Simulation summary

cesium fluoborate (P42/nmc) / DFT-r2SCAN / volume: 18.4 A^3/atom [experimental value: CsBF4 (Pnma): volume 18.12 Å³/atom (diffraction)]
LiEu2NiN2 (Pmmm) / DFT-r2SCAN / volume: 16.1 A^3/atom
ZrCo2Be (R-3m), no spin / DFT-PBE / volume: 13.3 A^3/atom
hexagonal barium cobaltate / DFT-PBE / volume: 13.4 A^3/atom [experimental value: BaCoO3 (P-6m2): volume 13.11 Å³/atom (diffraction)]
Pa2FeSb4 (P-4m2) / r2SCAN+rVV10 / volume: 24.6 A^3/atom
Lu2NpSc2Pt5 (Cmcm) / DFT-r2SCAN / volume: 20.4 A^3/atom
ordered K0.5Na0.5AgCO3 (Cm) / DFT-PBEsol / volume: 13.7 A^3/atom
TaVMo2B4 (Amm2) / DFT-r2SCAN / volume: 10.2 A^3/atom
C2H2N3Cl (P21) / r2SCAN+D4 / volume: 13.2 A^3/atom
RhTe6Cl3 (R-3c) / r2SCAN+D4 / volume: 29.4 A^3/atom
Rb2CuSb (C2/m) / HSEsol / volume: 36.4 A^3/atom
Li2SrCu2N2 (I41/amd) / DFT-r2SCAN / volume: 13.4 A^3/atom
BiBrF8 (P2/c) / r2SCAN+D4 / volume: 16.2 A^3/atom
fluorotribromomethane (Pnma) / r2SCAN+D4 / volume: 26.3 A^3/atom
Rb2PtI2Cl4 (I4/mmm) / r2SCAN+rVV10 / volume: 30.7 A^3/atom
SrPt3 (Pm-3m) / DFT-r2SCAN / volume: 18.3 A^3/atom
HgCd2I6 (F222) / DFT-PBE / volume: 70.4 A^3/atom
TmOs3B2 (P6/mmm) / DFT-PBE / volume: 13.3 A^3/atom
Nb5C4 (P-3m1), spin polarization neglected / DFT-PBE / volume: 12.3 A^3/atom
CoIr2S4 (Fd-3m) / DFT-r2SCAN / volume: 17.3 A^3/atom
Ta10Ir3Si3N2 (P-62m) / DFT-r2SCAN / volume: 14.8 A^3/atom
La4Cu2O4Se3 (R-3m) / r2SCAN+rVV10 / volume: 19.3 A^3/atom
double perovskite Ca2CrWO6 / r2SCAN+U+rVV10 / volume: 11.3 A^3/atom
WRu2Zn (Fm-3m) / DFT-r2SCAN / volume: 14.0 A^3/atom
HgCdS2 (P-4m2) / DFT-r2SCAN / volume: 25.7 A^3/atom
copper (Fm-3m) / DFT-r2SCAN / volume: 11.4 A^3/atom [experimental value: volume 11.50 Å³/atom (diffraction)]
Y5Fe2O12 (C2) / r2SCAN+U / volume: 12.7 A^3/atom
LiBO2 (P21/c), no spin / r2SCAN+rVV10 / volume: 8.9 A^3/atom [experimental value: LiBO2 (P21/c): volume 9.26 Å³/atom (diffraction)]
Eu9O6N2Cl2 (R-3m) / DFT-PBE / volume: 18.6 A^3/atom
BaMgAu (P-62m) / DFT-PBE / volume: 29.9 A^3/atom
RbAuBr3 (C2/m) / DFT-r2SCAN / volume: 34.1 A^3/atom [experimental value: volume 33.93 Å³/atom (diffraction)]
BaCu3O4 (Cmmm) / r2SCAN+rVV10 / volume: 14.7 A^3/atom [experimental value: volume 14.80 Å³/atom (diffraction)]